Calculated properties

Experiment gives P (orthorhombic A17 black phosphorus, Cmce) a highest zone-centre phonon of 467 cm⁻¹ (Raman). According to r2SCAN+rVV10, fibrous red phosphorus (P) (remark: without LO-TO splitting) has a top optical phonon of 476 cm⁻¹.

At the r²SCAN level, Cs2U2O7 (C2/m) (remark: without LO-TO splitting) shows a top optical phonon of 771 cm⁻¹.

At the r²SCAN level, Ga1 K1 O12 P4 (C2/m, monoclinic) (remark: without LO-TO splitting) shows a top optical phonon of 1326 cm⁻¹.

According to r²SCAN, Ca1 Cu1 F6 Mg1 (P$\bar{3}$1c, trigonal) (remark: without LO-TO splitting) has a top optical phonon of 528 cm⁻¹.

At the r²SCAN level, Co1 O1 Se1 Sr1 (P6$_3$mc, hexagonal) (remark: without LO-TO splitting) shows a top optical phonon of 640 cm⁻¹.

According to r²SCAN, LaYO3 (P21/m) (remark: without LO-TO splitting) has a top optical phonon of 599 cm⁻¹.

According to r2SCAN+U, β-sodium ferrite (remark: without LO-TO splitting) has a top optical phonon of 725 cm⁻¹.

According to r2SCAN+rVV10, Au1 Na2 Sb1 (Cmcm, orthorhombic) (remark: without LO-TO splitting) has a top optical phonon of 205 cm⁻¹.